Crystal; Space group; Case; Functional; Remark; Result; observed
MgNi₄As₂; P4₂/mnm, No. 136; -; PBEsol+DMFT; -; "largest paramagnetic-state d-shell local moment at long times 0.071 μ_B; largest instantaneous d-shell moment m_inst 0.987 μ_B; quasiparticle mass renormalization 1.386"; -
Mg₃Zn₅S₅Te₃; P3m1, No. 156; substitutional Sb impurity at the Zn site (Sb_Zn) (site 5 of 5), 1 out of 15; PET-OMat-S+D3(BJ) (machine-learned potential); -; substitution energy 1.90 eV; -
Cd₅S₃Te₂; Imm2, No. 44; -; DFT-PBEsol; without LO-TO splitting; ω_max(Γ) 287 cm^-1; -
TiWCr2N2; P4mm; (110) surface, 4.1 Å film; DFT (LDA); -; D(E) averaged from about 0.2 eV below to about 0.2 eV above EF 0.740 states/eV per atom; -
Au₃In; -; (001)-oriented slab, ≈10 Å thick, In → Al substitution at the outermost In sites; DFT-r2SCAN; doubtful; D(E) averaged from about 0.2 eV below to about 0.2 eV above EF 0.316 states/eV per atom; -
V₂Ru₄GaSi; P4₂/mmc, No. 131; -; DFT-r2SCAN; -; "D(E) averaged from about 0.4 eV below to about 0.4 eV above EF 0.575 states/eV per atom; electron spin polarization in an energy window around EF 33.58 %; maximum local spin moment 0.509 μ_B; mixing enthalpy with respect to P42/mmc VRu₂Ga and P42/mmc VRu₂Si -9.725 meV/atom"; -
Pd3AgCu3AuIn4; P3m1; -; DFT-r2SCAN; -; enthalpy of formation -0.21 eV atom⁻¹; -
Cs₂PtCl₄; P4/mmm, No. 123; substitutional Ga impurity at the Pt site (Ga_Pt), 1 out of 4; DFT-HSE06; -; substitution energy 0.12 eV; -
Sc₃Se; P1, No. 1; neutral Sc vacancy (V_Sc) (13-fold site), periodic cell with 32 atoms; r2SCAN+SOC; -; D(E) averaged from about 0.4 eV below to about 0.4 eV above EF 1.078 states/eV per atom; -
V₁₅Al; Pm-3m, No. 221; neutral vanadium vacancy (Vac_V) (site 3 of 4), 32-atom supercell, Al-rich conditions; rMS-RPBEl; doubtful: it includes the strain energy of another functional's geometry; E_form 2.62 eV; -
CrGe2; Pnma; (001) surface, 8.2 Å film; HSE12; -; "D(E) averaged from about 0.2 eV below to about 0.2 eV above EF 0.284 states/eV per atom; electron spin polarization in an energy window around EF -2.72 %; maximum local spin moment 3.614 μ_B"; -
IrZn2Ge; P63/mmc; (0001) surface, 16.4 Å film; LDA+SOC; -; D(E) averaged from about 0.2 eV below to about 0.2 eV above EF 0.209 states/eV per atom; -
V₄C₂Si; Cmcm, No. 63; neutral vanadium vacancy (Vac_V) (3-fold site), 42-atom simulation cell, with respect to the elemental phases; r2SCAN+D3(BJ); doubtful: it includes the strain energy of another functional's geometry; E_form 3.63 eV; -
BaZnSi; P6₃/mmc, No. 194; substitutional Ga impurity at the Si site (Ga_Si), with 12.5% gallium; DFT-r2SCAN; -; D(E) averaged from about 0.4 eV below to about 0.4 eV above EF 0.394 states/eV per atom; -
Ag₂Al (1 1 0); P4/nmm, No. 129; 8.1 Å thick film; DFT-HSE06; -; computed Eg 0.00 eV; -
HfZrNb₂N₄; P3m1, No. 156; -; r2SCAN+SOC; -; D(E) averaged from about 0.4 eV below to about 0.4 eV above EF 0.258 states/eV per atom; -
AlPt27Pd4; Pm-3m; -; HSE12; -; D(E) averaged from about 0.4 eV below to about 0.4 eV above EF 0.911 states/eV per atom; -
Cr₄N (0 1 0); Fdd2, No. 43; 9.2 Å thick film; DFT-r2SCAN; -; "mean NN distance 1.901 angstrom; slab thickness d between the centres of the outermost atoms 8.104 angstrom; minimum atomic pair distance r_min 1.830 angstrom"; -
HfZrMo; I4mm; (100) surface, 6.7 Å film; r2SCAN+SOC; doubtful: the cells may differ in a second way, such as a distortion that only some of them made, so their differences needn't come from the stated change; E_surf 2.10 J m-2; -
BaMnFeAs₂; I-4m2, No. 119; -; DFT-PBEsol; doubtful; enthalpy of formation -0.60 eV atom⁻¹; -
Rb₂N₃I (1 0 0); P4/mbm, No. 127; 9.3 Å thick film; MS1; -; computed Eg 4.26 eV; -
α-NaVO₃ (1 1 0); -; 13.8 Å thick film; SOGGA; -; computed Eg 2.94 eV; bulk NaVO3 (C2/c): band gap = 3.1 eV (powder, 295 K, diffuse reflectance)
W2TiSiC4; P3m1; Ge substituting for C (next to 4 W), 1 in 16; r2SCAN+rVV10; doubtful: it includes the strain energy of another functional's geometry; substitution energy 1.81 eV; -
NbBr₂I₂; Immm, No. 71; substitutional S impurity at the I site (S_I) (site 1 of 2), 1 out of 16; PBEsol+DMFT; -; "largest paramagnetic-state d-shell local moment at long times 0.378 μ_B; largest instantaneous d-shell moment m_inst 1.661 μ_B"; -
CsRhSe₂ (11-20); P-3m1, No. 164; 7.7 Å thick film; DFT-r2SCAN; -; electron affinity 2.54 eV; -
Pd2B; Pnnm; (110) surface, 3.5 Å film; DFT-r2SCAN; -; "mean NN distance 2.079 angstrom; slab thickness d between the centres of the outermost atoms 2.725 angstrom; minimum atomic pair distance r_min 2.076 angstrom"; -
Ta8Nb; I4/mmm; -; DFT-PBEsol; without LO-TO splitting; ω_max(Γ) 175 cm^-1; -
Hf₅Si₃; P6₃/mcm, No. 193; substitutional Be impurity at the Si site (Be_Si), 1 out of 12; DFT-HSE06; -; substitution energy 1.84 eV; -
AgPb2ClBr4; C2/m; Bi substituting for Pb, 1 in 6; vdW-DF-cx; doubtful: it includes the strain energy of another functional's geometry; substitution energy 2.07 eV; -
Mo₄C₃Si; Pmm2, No. 25; -; r2SCAN+SOC; -; D(E) averaged from about 0.4 eV below to about 0.4 eV above EF 0.348 states/eV per atom; -
Hf2CoAu; P21/m; (010) surface, 8.3 Å film; DFT (LDA); -; D(E) averaged from about 0.2 eV below to about 0.2 eV above EF 0.799 states/eV per atom; -
CeSbTe; P4/nmm, No. 129; -; DFT-r2SCAN; doubtful: the cell isn't fully relaxed; magnetic moment per atom 0.31 Bohr magnetons per atom; -